compound; space group; system; experiment; method; cell volume per atom [Å³/atom]
Ba5 P4; No. 64; -; Ba5 P4 (Pnma): volume = 32.10 Å³/atom (diffraction); r2SCAN+rVV10; 32.3
O6 Pa1 Sc1 Sr2; No. 14; ISPIN = 1; -; DFT-r2SCAN; 14.6
C5 Ta4 Th1; No. 194; ISPIN = 1; -; DFT-r2SCAN; 12.2
KOH; P4/nmm; -; KOH (P21/c): volume = 14.04 Å³/atom (diffraction); DFT-r2SCAN; 13.5
gamma-disodium tetrafluoroberyllate; No. 62; -; volume = 12.49 Å³/atom (diffraction); r2SCAN0; 12.1
La13Rh4Sb9Te4; R3; -; -; DFT-r2SCAN; 31.9
CeThP2; P4/mmm; -; -; DFT-PBE; 24.9
cubic antiperovskite Ca₃SiO; -; -; Ca3SiO (Pnma): volume = 20.98 Å³/atom (diffraction); DFT-r2SCAN; 20.7